{"formula": "tetragonal HfNbCN", "sg": "P4/mmm, No. 123", "xc": "PET-OMAD-S (machine-learned potential)", "remark": "without LO-TO splitting", "highest phonon wavenumber at q = 0 (without LO–TO splitting) [cm-1]": 594}
{"formula": "rhombohedral PtO8ICl", "sg": "R3, No. 146", "xc": "DFT-LDA", "volume [A^3/atom]": 14}
{"formula": "LiBeP", "sg": "P4/nmm", "xc": "GGA-PBE", "volume [A^3/atom]": 13, "observed": "volume = 13.15 Å³/atom (diffraction)"}
{"formula": "hexagonal diamond silicon", "sg": "P63/mmc, No. 194", "xc": "GFN1-xTB (tight binding)", "lowest q = 0 optical phonon frequency ν_opt (minus sign if imaginary) [cm-1]": 90.10}
{"formula": "cubic MgCdCr4Se8", "sg": "F-43m, No. 216", "case": "ferromagnetic (001) planes stacked antiferromagnetically", "xc": "GGA-PBEsol", "volumetric mass density [g/cm3]": 5.398, "average nearest-neighbor distance [Å]": 2.522}
{"formula": "monoclinic ScAlN2", "sg": "C2/m, No. 12", "xc": "MACE-MPA-0 (machine-learned potential)", "formation energy per atom [eV per atom]": -1.5}
{"formula": "hexagonal La3AgGeS7", "sg": "P63, No. 173", "case": "under biaxial strain of +2% in the (0001) plane", "xc": "r2SCAN meta-GGA", "strain perpendicular to the (0001) plane [%]": -1.594}
{"formula": "rhombohedral MnFe2Co", "sg": "R-3m, No. 166", "xc": "MEAM (force field)", "remark": "without LO-TO splitting", "highest phonon wavenumber at q = 0 (without LO–TO splitting) [cm-1]": 287}
{"formula": "trigonal Ge2ScGaTe5", "sg": "P3m1, No. 156", "xc": "r2SCAN meta-GGA", "remark": "doubtful: it includes the strain energy of another functional's geometry", "formation energy per atom [eV per atom]": -0.4}
{"formula": "cubic LuAl3", "sg": "Pm-3m, No. 221", "case": "lattice fixed to that of ScAl3", "xc": "DFT-LDA", "density of states within about 0.2 eV of the Fermi energy [states/eV per atom]": 0.287, "average Fermi velocity [10⁵ m/s]": 8.211}
{"formula": "Sr2RhO2S2", "sg": "Imm2", "xc": "GGA-PBE", "density of states within about 0.2 eV of the Fermi energy [states/eV per atom]": 0.450, "spin polarization around the Fermi energy [%]": -54.26, "largest local spin magnetic moment μ_spin [μ_B]": 0.385}
{"formula": "NaLaZr2O6", "sg": "P4/mmm", "case": "at 12 GPa", "xc": "PBE0", "calculated band gap [eV]": 5.5}
{"formula": "Pb2HfTiO6", "sg": "I4/m", "case": "+3% uniaxial strain along [100], other dimensions held", "xc": "MACE-MPA-0 (machine-learned potential)", "energy difference ΔE with respect to the unstrained lattice [meV atom⁻¹]": 9.069, "uniaxial stress (tension positive) [GPa]": 6.922}
{"formula": "rhombohedral Al2CTe", "sg": "R3m, No. 160", "xc": "r2SCAN meta-GGA", "formation energy per atom [eV per atom]": -0.1}
{"formula": "CsCl-type rubidium iodide", "sg": "Pm-3m, No. 221", "case": "under biaxial strain of +2% in the (001) plane", "xc": "GGA-PBEsol", "volumetric mass density [g/cm3]": 4.139, "average nearest-neighbor distance [Å]": 3.811, "minimum first-shell distance around Rb [Å]": 3.811, "distance from Rb to its farthest first-shell neighbor [Å]": 3.811, "strain perpendicular to the (001) plane [%]": -0.655, "observed": "unstrained RbI (NaCl type, Fm-3m): density = 3.55 g/cm³"}
{"formula": "trigonal MgZnO2", "sg": "P3m1, No. 156", "case": "under biaxial strain of -1% in the (0001) plane", "xc": "DFT-LDA", "calculated min. direct gap [eV]": 1.468, "observed": "MgZnO2 (alloy, P63mc): band gap = 4.5 eV (film)"}
{"formula": "Al3N2As", "sg": "P3m1", "xc": "GGA-PBEsol", "bulk modulus K [GPa]": 124}
{"formula": "orthorhombic Mo2Se3Te", "sg": "Pmn21, No. 31", "xc": "PBE+D3(BJ)", "cell parameter a [Å]": 3.331, "b-axis lattice constant [Å]": 13.10, "unit-cell edge length c [Å]": 5.757, "volumetric mass density [g/cm3]": 7.357, "average nearest-neighbor distance [Å]": 2.560}
{"formula": "RbMnSb", "sg": "P4/nmm", "xc": "GGA-PBEsol", "net magnetization [Bohr magnetons per atom]": 0.0}
{"formula": "monoclinic ZrPtP2Cl2", "sg": "P2/m, No. 10", "xc": "r2SCAN meta-GGA", "formation energy per atom [eV per atom]": -0.6}
{"formula": "orthorhombic TiTa2NbAl12", "sg": "Pmmm, No. 47", "case": "+2.25% shear, axes [010] and [001]", "xc": "GGA-PBE", "calculated band gap [eV]": 0.0}
{"formula": "rhombohedral InGaAl2O6", "sg": "R3, No. 146", "xc": "PBE+D3(BJ)", "calculated min. direct gap [eV]": 2.925}
{"formula": "tetragonal YInP2", "sg": "P4/mmm, No. 123", "xc": "rVV10", "bulk modulus K [GPa]": 74}
{"formula": "HfTi2O6", "sg": "I4/mmm", "xc": "GGA-PBEsol", "volumetric mass density [g/cm3]": 7.099, "average nearest-neighbor distance [Å]": 2.099, "cell parameter a [Å]": 3.443, "unit-cell edge length c [Å]": 14.61, "average Ti-site bond length (8 nearest neighbors) [Å]": 2.094}
{"formula": "rock-salt scandium antimonide", "xc": "PET-MAD-S 1.6 (machine-learned potential)", "volume [A^3/atom]": 26, "observed": "volume = 25.05 Å³/atom (diffraction)"}
{"formula": "tetragonal HfCoPt6", "sg": "P4/mmm, No. 123", "xc": "GGA-PBEsol", "volumetric mass density [g/cm3]": 19.48, "average nearest-neighbor distance [Å]": 2.736, "cell parameter a [Å]": 3.922, "unit-cell edge length c [Å]": 7.802, "average Hf-site bond length (12 nearest neighbors) [Å]": 2.796}
{"formula": "rhombohedral In2PAs", "sg": "R3m, No. 160", "xc": "PW91", "volume [A^3/atom]": 28}
{"formula": "Na2PtC2", "sg": "P-3m1", "xc": "GGA-PBE", "volumetric mass density [g/cm3]": 4.684, "average nearest-neighbor distance [Å]": 1.981, "cell parameter a [Å]": 4.566, "unit-cell edge length c [Å]": 5.205, "average Na-site bond length (3 nearest neighbors) [Å]": 2.696, "observed": "a = 4.503, c = 5.205 Å (powder)"}
{"formula": "wurtzite aluminum arsenide", "case": "+1.5% shear, axes [0001] and [11-20]", "xc": "GGA-PBEsol", "remark": "without LO-TO splitting", "highest phonon wavenumber at q = 0 (without LO–TO splitting) [cm-1]": 357, "observed": "unstrained AlAs (zinc blende, F-43m): highest zone-centre phonon = 363 cm⁻¹ (Raman)"}
{"formula": "PdNiSi2", "sg": "P21", "xc": "GGA-PBEsol", "density of states within about 0.2 eV of the Fermi energy [states/eV per atom]": 0.321}
{"formula": "Co2Ni2GeSi3", "sg": "Pm", "case": "+1.6% biaxial strain in the (001) plane", "xc": "GGA-PBE", "cell parameter a [Å]": 5.355, "b-axis lattice constant [Å]": 3.268, "unit-cell edge length c [Å]": 5.764, "volumetric mass density [g/cm3]": 6.455, "average nearest-neighbor distance [Å]": 2.307, "minimum first-shell distance around Si [Å]": 2.280}
{"formula": "rhombohedral LiInCl4", "sg": "R-3m, No. 166", "case": "at a pressure of 6 GPa", "xc": "PET-OMAD-S (machine-learned potential)", "lowest q = 0 optical phonon frequency ν_opt (minus sign if imaginary) [cm-1]": -102.4}